formula	symmetry	case	functional	remark	result	observed
In2 La1 Lu1 O6	#155	-	MACE-MPA-0 (machine-learned potential)	-	V/N 13.9 Å³/atom	-
Sc3AlO6	R3	-	GGA-PBE	doubtful	hole effective mass (harmonic mean over directions) 1.367 m0	-
Fe1 Ni4 Se8 Y1	#216	pressure: 6 GPa	MACE-MPA-0 (machine-learned potential)	-	V/N 19.2 Å³/atom	-
SnSi7C8	P3m1	+4.5% shear strain between [11-20] and [0001]	MACE-MPA-0 (machine-learned potential)	-	energy relative to the unstrained structure 8.067 meV per atom; tangential stress 5.094 GPa	-
Hf1 S2 Se2 W1	#156	-	PBE+D3(BJ)	-	V/N 20.5 Å³/atom	-
Mo4 Ta1	#166	-	LAK	-	calculated band-gap energy 0.00 eV	-
Al2 Ga1 In1 O6	#8	(010) biaxial strain, ε = -1.5%	HSE06@PBE	-	calculated band-gap energy 4.52 eV	-
MnSe2O6	P21/c	-1.5% uniaxial strain along [001]	WC	-	magnetic moment per atom 0.33 Bohr magnetons per atom	-
ZnAuAg2	Pmm2	-	optB88-vdW	-	formation energy from the elements -0.10 eV atom⁻¹	-
Si8 W3 Zr1	#8	-	RPBE	doubtful: it includes the strain energy of another functional's geometry	formation energy from the elements -0.06 eV atom⁻¹	-
Al1 Ga1 In2 S6	#187	pressure: 0.5 GPa	GGA-PBEsol	-	lattice constant a 3.940 Å; unit-cell parameter c 15.27 Å; mass density 4.196 g/cm3; nearest-neighbor distance averaged over all atoms 2.424 Å; shortest Ga–neighbor distance in the first coordination shell 2.275 Å; maximum first-shell bond length around gallium 2.494 Å	-
M'-YTaO4	-	Pc before optimization	GGA-PBEsol	-	mass density 7.660 g/cm3; nearest-neighbor distance averaged over all atoms 1.977 Å; lattice constant a 5.100 Å; b-axis lattice constant 5.412 Å; unit-cell parameter c 5.281 Å; conventional unit-cell parameter β 96.72 deg	a = 5.109, c = 5.296 Å (powder, synchrotron X-ray diffraction, on the paper's own axes); YTaO4 (M' monoclinic, P2/c): density 7.55 g/cm³ (lightly doped phosphor)
Ag1 Al1 Li5 Sn1	#160	-	PBE+D3(BJ)	-	DOS within ~0.2 eV of EF 0.312 states/eV per atom	-
spiroffite (Mn2Te3O8)	-	-	PBE+U	-	lattice constant a 13.10 Å; b-axis lattice constant 5.504 Å; unit-cell parameter c 12.05 Å; conventional unit-cell parameter β 97.80 deg	a = 12.896, b = 5.398, c = 11.907 Å (powder diffraction, on the paper's own axes)
GeSiS4	I-4	+1% biaxial strain in the (001) plane	SevenNet-l3i5 (machine-learned potential)	-	energy relative to the unstrained structure 0.269 meV per atom; average in-plane normal stress (+ tensile, − compressive) 0.173 GPa	-
SnZnSi2O6	C2/c	-	r²SCAN	-	calculated minimum vertical band gap 3.678 eV	-
Cu1 In1 S2	#156	-	GGA-PBEsol	-	formation energy from the elements -0.44 eV atom⁻¹	Cu1 In1 S2 (I-42d): formation enthalpy -222 kJ/mol, or -0.574 eV per atom (give or take 0.034, from 902 to 1,110 K, by Knudsen-cell mass spectrometry)
SnSi4	R3m	+1.5% biaxial strain in the (0001) plane	r²SCAN	-	V/N 23.4 Å³/atom	-
O2 Pb1 Sr1	#123	-	GGA-PBE	-	CBM effective mass 0.12 m0	-
LiNbO3-type MgSiO3	-	-	PBE0@PBE	-	calculated band-gap energy 7.74 eV	MgSiO3 (enstatite, Pbca): band gap 8.8 eV (300 K, normal-incidence specular reflectance)
Al10 Mo1 Nb1	#148	-	MS2	-	DOS within ~0.4 eV of EF 0.213 states/eV per atom	-
N2 Sc1 Y1	#12	-	revPBE	-	formation energy from the elements -1.62 eV atom⁻¹	-
ordered In0.8Ga0.2P	#8	(010) biaxial strain, ε = +3%	LDA	doubtful: the gap is so narrow that the bands may be inverted	hole effective mass (harmonic mean over directions) 0.070 m0	-
Co3Ni3P2As4	Cm	+1.6% biaxial strain in the (010) plane, other dimensions held	r²SCAN	-	calculated band-gap energy 0.00 eV	-
In2GaP3	I-4m2	-3% biaxial strain in the (001) plane, other dimensions held	HSE06@PBE	-	calculated minimum vertical band gap 1.922 eV	-
ordered Cd0.125Zn0.875O	#38	-	GGA-PBEsol	-	formation energy from the elements -1.39 eV atom⁻¹	-
Pb2NBr	R-3m	-	LDA	-	V/N 22.1 Å³/atom	-
Sn2S3Se	P3m1	at 2 GPa	r²SCAN+D3(BJ)	-	V/N 22.4 Å³/atom	-
Cd1 Te3 Zn2	#156	-	GGA-PBE	without LO-TO splitting	highest-frequency Γ mode without LO–TO splitting 176 1/cm	-
Al6 Co1 Ni1 Ru1	#164	+2% biaxial (0001) strain at constant perpendicular cell length	GGA-PBEsol	-	calculated band-gap energy 0.00 eV	-
monoclinic CoGe	C2/m	+1.6% biaxial strain in the (001) plane	LDA	-	DOS within ~0.2 eV of EF 0.562 states/eV per atom; energy relative to the unstrained structure 6.829 meV per atom; average in-plane normal stress (+ tensile, − compressive) 5.328 GPa	-
ordered W0.5Mo0.5Se2	#187	(0001) biaxial strain, ε = +2%	GLLB-SC	-	CBM effective mass 0.68 m0	-